| Compound | Space group | Case | Method | Remark | Bulk modulus [GPa] | experiment |
|---|---|---|---|---|---|---|
| delafossite PdCrO$_2$ | - | - | DFT (LDA) | - | 197 | - |
| rhombohedral bismuth triselenide | - | - | vdW-DF3-opt2, Reuss's bound, as under hydrostatic pressure | - | 36 | bulk modulus 53 GPa (rhombohedral tetradymite, 300 K, high-pressure powder XRD) |
| alpha-WB | I41/amd | - | PBE+D3 | - | 361 | bulk modulus 381 GPa (powder, radial X-ray diffraction in a diamond anvil cell to 36 GPa) |
| Cu | Fm-3m | - | r²SCAN, Reuss's bound at 300 K | - | 153 | bulk modulus 137.8 GPa |
| reedmergnerite (NaSi$_3$BO$_8$) | - | - | r²SCAN, Reuss's bound, as under hydrostatic pressure | - | 70 | bulk modulus 68.7 GPa (triclinic feldspar, B ordered in T1o, high-pressure powder X-ray diffraction) |
| elemental ruthenium | - | - | vdW-DF-cx | - | 344 | bulk modulus 321 GPa |
| calcium metagermanate perovskite | Pnma | - | vdW-DF-cx | - | 181 | bulk modulus 194 GPa (GdFeO3-type perovskite, isothermal, from high-pressure compression) |
| sodium magnesium trifluoride | Pnma | r2SCAN-optimized structure | AFQMC, under hydrostatic pressure | in a supercell of 20 atoms, carried to the infinite crystal by the RPA | 70 | bulk modulus 75.6 GPa (single crystal, Brillouin scattering) |
| BaCrO4 | Pnma | - | r²SCAN+rVV10 | - | 60 | bulk modulus 53 GPa (high-pressure X-ray diffraction in methanol-ethanol) |
| monoclinic indium orthoniobate | - | - | PET-MAD, Reuss's bound at 300 K, on a structure that the potential relaxed and DFT didn't | - | 168 | bulk modulus 179 GPa (powder, synchrotron X-ray diffraction under pressure) |
| barium magnesium tetrafluoride | Cmc2$_1$ | - | r²SCAN, Reuss's bound at 300 K | - | 56 | bulk modulus 60.65 GPa (orthorhombic, 293 K, adiabatic, Hill average of measured single-crystal constants, ultrasonic pulse) |
| B1 rubidium fluoride | - | r2SCAN-optimized structure | AFQMC, under hydrostatic pressure | in a supercell of 8 atoms, carried to the infinite crystal by the RPA | 27 | bulk modulus 27.7 GPa |
| NaCl-type yttrium monoantimonide | - | - | DFT-PBEsol | - | 66 | bulk modulus 58 GPa |
| ytterbium monoarsenide | Fm$\bar{3}$m | - | revPBE | - | 54 | bulk modulus 85 GPa (295 K, synchrotron powder X-ray diffraction under pressure) |
| cyanospinel zinc potassium cyanide | - | - | vdW-DF-cx | - | 17 | - |
| chalcopyrite silver gallium diselenide | - | - | BLYP | - | 42 | bulk modulus 65 GPa (chalcopyrite) |
| hexagonal rhenium diboride | P6$_3$/mmc | - | PBE+D3 | - | 355 | bulk modulus 360 GPa (hexagonal ReB2, synchrotron powder XRD in diamond anvil cell) |
| YCu2 | Imma | - | PBE+D3 | - | 93 | - |
| niobium tin carbide MAX phase | - | - | PET-MAD, Reuss's bound at 300 K, on a structure that the potential relaxed and DFT didn't | - | 122 | bulk modulus 180 GPa (MAX phase) |
| half-Heusler ZrCoSb | F-43m | - | r²SCAN0 | - | 160 | bulk modulus 135 GPa |
| NaOsO3 | Pnma | - | r²SCANh | - | 173 | bulk modulus 152 GPa (orthorhombic perovskite, synchrotron XRD compression to 41 GPa) |
| CaZn$_2$ | Imma | - | LAK | - | 47 | - |
| perovskite YTiO3 | Pnma | - | BEEF-vdW | - | 175 | bulk modulus 163 GPa (orthorhombic perovskite (GdFeO3 type), 295 K, synchrotron powder XRD in diamond-anvil cell) |
| zinc monoselenide | - | r2SCAN-optimized structure | RPA | - | 69 | bulk modulus 60 GPa (cubic ZnS type, mean cation polyhedral modulus, equals crystal's by symmetry) |
| magnesium thioindate | Imma | - | rev-vdW-DF2 | - | 68 | - |
| cubic iron disulphide | - | - | revPBE | - | 147 | bulk modulus 148 GPa (pyrite, 298 K, Drickamer press XRD compression) |
| eitelite Na$_2$Mg(CO$_3$)$_2$ | - | - | revPBE+D3, Reuss's bound, as under hydrostatic pressure | - | 65 | bulk modulus 68.6 GPa (single crystal, synchrotron single-crystal XRD in a diamond-anvil cell) |
| alpha-aluminium oxide | - | - | vdW-DF-cx | - | 241 | bulk modulus 252 GPa (300 K, isothermal, isotropic average from single-crystal moduli) |
| rocksalt tin monotelluride | - | - | revPBE+D3 | - | 48 | bulk modulus 37.8 GPa (isotropic average of measured elastic constants) |
| hexagonal zinc(II) sulfide | - | - | r²SCAN+rVV10 | - | 81 | bulk modulus 76 GPa (single crystal) |
| zincblende cadmium(II) sulfide | - | - | BEEF-vdW | - | 50 | CdS (wurtzite, P63mc): bulk modulus 62.6 GPa |
| TbPO4 | I41/amd | - | PBEsol, Reuss's bound at 300 K, on the crystal relaxed again in that | - | 139 | - |